{"compound": "zinc-blende GaN", "system": "(110) plane strained biaxially by -1%", "measured": "unstrained GaN (zincblende, F-43m): band gap 3.3 eV (0 K, direct)", "method": "hybrid DFT (HSE06)", "calculated band gap [eV]": 3.06}
{"compound": "monoclinic Ti7MnGe4", "space_group": "C2/m", "system": "(001) plane strained biaxially by +0.8%", "method": "hybrid DFT (HSE06)", "calculated band gap [eV]": 0.00}
{"compound": "Al3As2P", "space_group": "Imm2", "method": "DFT (LDA)", "calculated band gap [eV]": 1.37}
{"compound": "tetragonal AlW3", "space_group": "P4/mmm", "method": "HISS", "calculated band gap [eV]": 0.00}
{"compound": "rhombohedral BaTiS3", "space_group": "R-3c", "measured": "BaTiS3 (quasi-1D hexagonal, P63cm): band gap 0.35 eV (polarised infrared transmission)", "method": "PBE0", "calculated band gap [eV]": 1.32}
{"compound": "trigonal Ag2GeSTe2", "space_group": "P3m1", "method": "M06-SX", "calculated band gap [eV]": 0.00}
{"compound": "K2HfI6", "space_group": "R-3", "method": "DD-r2SCANH", "calculated band gap [eV]": 4.14}
{"compound": "B4AsP3", "space_group": "Cm", "method": "hybrid DFT (HSE06)", "calculated band gap [eV]": 1.72}
{"compound": "tetragonal Na2TaSBr5", "space_group": "I4mm", "method": "TASK", "calculated band gap [eV]": 2.52}
{"compound": "tetragonal Sr3AsFBr2", "space_group": "P4/mmm", "method": "DFT (r2SCAN)", "calculated band gap [eV]": 1.90}
{"compound": "triclinic Ga2Al2S2TeSe3", "space_group": "P1", "method": "hybrid DFT (HSE06)", "calculated band gap [eV]": 2.95}
{"compound": "rhombohedral SrNiZn2", "space_group": "R3m", "system": "same cell size and shape as SrNiCu2", "method": "hybrid DFT (HSE06)", "calculated band gap [eV]": 0.00}